formula & symmetry & system & measured & method & calculated minimum direct energy gap [eV] \\
\hline
zinc-blende boron arsenide & - & - & smallest direct gap 4.12 eV (298 K, ellipsometry) & GW (G₀W₀@PBE) & 4.078 \\
GaBAl$_{2}$N$_{4}$ & P3m1 & - & - & PBEsol & 3.229 \\
bismuth niobate (BiNbO$_{4}$) & Cmmm & - & BiNbO4 (P-1): optical gap 3.36 eV (at an unstated temperature, by diffuse reflectance, on a polycrystal) & HSE06@PBE & 2.724 \\
W$_{2}$SSe$_{3}$ & P3m1 & -2.4% isotropic strain within the (0001) plane & - & rev-vdW-DF2 & 1.610 \\
2H-aluminum phosphide & - & - & AlP (phase not stated): smallest direct gap 3.62 eV (77 K) & GW (G₀W₀@PBE) & 3.425 \\
Cd$_{4}$SSe$_{2}$Te & Cm & -3% axial strain in the [010] direction & - & AM05 & 0.337 \\
SnSi$_{6}$Ge$_{7}$ & R3 & +0.8% isotropic strain within the (0001) plane & - & PBE0@PBE & 2.425 \\
CuSbTeSe & R3m & - & - & LAK & 0.392 \\